Simulation summary

When BaCO3 (Pnma) is measured, the refractive index is 1.6 (pigment). HSE06+BSE gives monoclinic BaCO₃ (#11) a binding energy of the lowest direct exciton of 2.335 eV and a refractive index at 589 nm with excitons of 1.767.

MACE-MPA-0 (machine-learned potential) gives As₂Te₂Se (#71) (remark: without LO-TO splitting) a top optical phonon of 175 cm⁻¹.

PET-OMat-S (machine-learned potential) predicts that Mn₂CoNi (#119) has a volume of 11.2 Å³ per atom.

r²SCAN gives K₂AuBr₂Cl₂ (#65) a longest distance from K to its first shell of neighbours of 3.408 Å.

GGA-PBEsol gives Ba₃Sr₃S₂Se₄ (#5) a lowest optical phonon at the zone centre (negative if imaginary) of 73.80 cm⁻¹, a mean electronic relative permittivity of 5.311 and a long-wavelength refractive index (mean over directions) of 2.304.

rMS-RPBEl gives ordered TaW₀.₅Mo₀.₅ (#225) a volume of 16.6 Å³ per atom.

PET-MAD-S 1.6 (machine-learned potential) gives HfRh₄Zn₂Al (#123) a volume of 14.3 Å³ per atom.

PET-OMAD-S (machine-learned potential) predicts that Zn4SSe2Te (C2/m) has a lowest optical phonon at the zone centre (negative if imaginary) of -40.10 cm⁻¹.

GGA-PBEsol gives LaAuInGe₂ (#119) (remark: without LO-TO splitting) a top optical phonon of 206 cm⁻¹.

HSE predicts that Mg₃ZrPd₄ (#123) has a calculated band gap of 0.00 eV.

SevenNet-0 (machine-learned potential) gives BaMgIn3 (I-4m2) a lowest optical phonon at the zone centre (negative if imaginary) of 25.72 cm⁻¹.

DFT-LDA predicts that ZnAl₂SnSb₄ (#121) has a calculated smallest direct gap of 0.319 eV.

EAM (force field) gives MgZrAuAg (#216) (remark: without LO-TO splitting) a top optical phonon of 274 cm⁻¹.

HSE12s gives hcp Pb (P63/mmc) (started as C2/m) (remark: doubtful: it includes the strain energy of another functional's geometry) an energy relative to the fcc structure of 22.06 meV/atom.

PBEsol on HSE06 bands with spin–orbit coupling gives rock salt MgSe (#225) (uniaxially strained by +1.2% along [001]) an electron mobility at 300 K (mean over directions) of 135.8 cm²/(V s), an electron mobility at 300 K (along the stress) of 146.2 cm²/(V s) and an electron mobility at 300 K (across the stress, on average) of 130.6 cm²/(V s).

PET-OMAD-S (machine-learned potential) predicts that Sb2O5 (Fdd2) (+1% biaxial strain in the (001) plane) has an energy relative to the unstrained cell of 0.780 meV/atom and a mean in-plane stress, positive in tension of 0.856 GPa.

Experimentally, unstrained BeO (wurtzite, P63mc) has a band gap of 10.6 eV. HSE gives wurtzite BeO (P63mc) (-0.75% uniaxial strain along [0001]) a calculated smallest direct gap of 9.556 eV.

HSE predicts that ordered AlP₀.₆₂₅Sb₀.₃₇₅ (#6) (+2.25% equibiaxial strain in (010)) has a lattice constant a of 6.773 Å, a lattice constant b of 3.985 Å, a lattice constant c of 14.36 Å, a density of 3.154 g/cm³, a mean distance to the nearest neighbour of 2.455 Å and a shortest distance from Sb to its first shell of neighbours of 2.604 Å.

r²SCAN predicts that BaZnOSe (#63) (at the lattice parameters of BaZnOS) has a calculated smallest direct gap of 2.696 eV.

PET-OMAD-S (machine-learned potential) gives W₃Ti (#123) an energy of formation of -0.04 eV per atom.

GGA-PBEsol gives CaAuZn₂Si (#107) a lowest optical phonon at the zone centre (negative if imaginary) of 83.55 cm⁻¹.

r²SCAN predicts that CoB (#62) (remark: without LO-TO splitting) has a top optical phonon of 736 cm⁻¹.

Experimentally, unstrained BeSe (sphalerite, F-43m) has a density of 4.315 g/cm³. HSE06+D3 gives BeSe (#129) (uniaxially strained by -1% along [100]) a lattice constant c of 5.774 Å, a density of 3.939 g/cm³, a mean distance to the nearest neighbour of 2.234 Å, a shortest distance from Be to its first shell of neighbours of 2.234 Å, a longest distance from Be to its first shell of neighbours of 2.243 Å and a mean transverse strain of 0.197 %.

PET-OMat-S (machine-learned potential) predicts that Ta4V2N3 (C2/m) has a bulk modulus of 259 GPa.